Calculated properties

1. Mg2SeTe in Pmn21: GGA-PBEsol mean clamped-ion dielectric constant 5.277, mean long-wavelength refractive index 2.297
2. Al3GaZn2O8 in R-3m, Cu_{Zn} center, 1 in 4: PBE+D3 total spin magnetic moment of the cell 1 Bohr magnetons, highest spin moment of any atom 0.608 Bohr magnetons
3. Hf2InYO7 in C2: GGA-PBEsol mean nearest-neighbour (NN) distance of indium for a coordination number of 6 2.207 Å, mean nearest-neighbour (NN) distance of yttrium for a coordination number of 6 2.278 Å
4. Al4Ni3Pt in Cmmm, (100)-oriented surface, 11.6 Å film: r²SCAN E_vac − EF 4.36 eV
5. rocksalt NiO: GGA-PBEsol (remark: doubtful: the k-mesh, or the interpolation on it, may be too coarse) degree of spin polarisation around EF -16.75 %, highest spin moment of any atom 0.565 Bohr magnetons; vs measured: ordered moment = 2 μB (for Ni, bulk)
6. Al4PAs3 in Pmm2: GGA-PBE static εr 11.3
7. GaIn3O6 in R3, Ce_{In} center (site 3 of 3), 8.33% Ce: GGA-PBE length of lattice vector a 5.491 Å, lattice constant c 14.58 Å, average distance from the dopant site to its 6 nearest neighbors 2.315 Å, ΔV/V (per-atom volumes) 2.252 %
8. Al2CuCo in Pmn2_1, (100)-oriented surface, 8.3 Å film: PW91 E_vac − EF 4.60 eV
9. B20 CoSi, neutral B_{i} center, 32-atom cell, Si-rich: r²SCAN formation enthalpy 3.36 eV
10. Ni2HfSi2 in I4/mmm: SevenNet-l3i5 (machine-learned potential) formation energy per atom -0.77 eV/atom
11. 10H-PbI2 in P3m1, two-dimensional crystal, 3 layers: PBE+D3 electron affinity χ 3.93 eV
12. ZnO, (10-10)-oriented surface, 5.7 Å film: GGA-PBE specific surface energy 0.77 J/m²
13. TlSe-type InTlS2, (100)-oriented surface, 15.5 Å film: GGA-PBEsol specific surface energy 0.20 J/m²
14. BiK3S4 in Cmc2_1: PET-OMat-S+D3(BJ) (machine-learned potential) cell volume per atom 28.5 Å3/atom
15. TiMoS4 in Cm, sheet, 1 layer: GGA-PBEsol mean density of states in a window of roughly ±0.2 eV centred on EF 0.545 states/eV per atom
16. SnSiC2 in P3m1, Sb_{Sn} center (site 1 of 2), 1 in 8: PBEsol+D3(BJ) (remark: doubtful: it includes the strain energy of another functional's geometry) ΔE_sub 1.60 eV
17. TaP in P-6m2, (11-20)-oriented surface, 8.2 Å film: PET-OMAD-S (machine-learned potential) specific surface energy 2.60 J/m²
18. CuNiSe2S2 in P2/m, (110)-oriented surface, 11.6 Å film: GGA-PBE E_vac − EF 4.96 eV
19. TaSiC2 in P6_3mc: GGA-PBE mean density of states in a window of roughly ±0.2 eV centred on EF 0.355 states/eV per atom
20. MgI2O6 in P3, neutral Li_{i} center, 27-atom cell, from the pure elements: MACE-MPA-0+D3(BJ) (machine-learned potential) formation enthalpy -3.35 eV
21. Bi2Sb2SeS3Te2, two-dimensional crystal: GGA-PBE ionization potential 5.84 eV
22. β-Zn2BaAs2 in I4/mmm, neutral V_{As} center, 25-atom cell: GGA-PBEsol (remark: doubtful) mean density of states in a window of roughly ±0.4 eV centred on EF 0.162 states/eV per atom
23. BSbO4 in I41/amd, (110) surface, 4.4 Å film: MACE-MPA-0 (machine-learned potential) specific surface energy 0.92 J/m²
24. InBP2 in R3m, (11-20)-oriented surface, 7.4 Å film: revPBE+D3(BJ) electron affinity χ 4.28 eV
25. Sr3P4 in Fdd2, (010) surface, 12.9 Å film: GGA-PBEsol theoretical bandgap energy 0.91 eV
26. cubic BaF2 in Fm-3m, (111) surface, 7.2 Å film: LDA electron affinity χ 1.51 eV
27. TaW2C3 in Pm: rev-vdW-DF2 mean density of states in a window of roughly ±0.4 eV centred on EF 0.467 states/eV per atom
28. CrNbSe4 in P2/m: rev-vdW-DF2 cell volume per atom 21.1 Å3/atom
29. TaAsCl in R3m, two-dimensional crystal, 1 layer: GGA-PBE mean density of states in a window of roughly ±0.2 eV centred on EF 0.491 states/eV per atom
30. NiAs-type BiNi in P6_3/mmc, neutral H_{i} center, 32-atom cell, Ni-rich: r²SCAN formation enthalpy 0.54 eV
31. stolzite (WPbO4), (001)-oriented surface, 6.1 Å film: HSE06@PBE theoretical bandgap energy 4.93 eV; vs measured: bulk WPbO4 (I41/a): optical gap = 4.3 eV (exciton peak from polarized reflectivity)
32. ZrHf3N4 in Pm-3m: PET-OMat-S (machine-learned potential) cell volume per atom 11.8 Å3/atom